crystal & symmetry & case & theory & result & experiment \\
\hline
Ag2Se3 & Immm & - & r²SCAN & density of states within about 0.2 eV of the Fermi level 0.331 states/eV per atom & - \\
rhombohedral Bi2Se3 & R-3m & -1% uniaxial strain along [11-20] & r2SCAN+D3(BJ) & volume 28.9 Å³ per atom & unstrained Bi2Se3 (R-3m): volume = 28.38 Å³/atom (diffraction) \\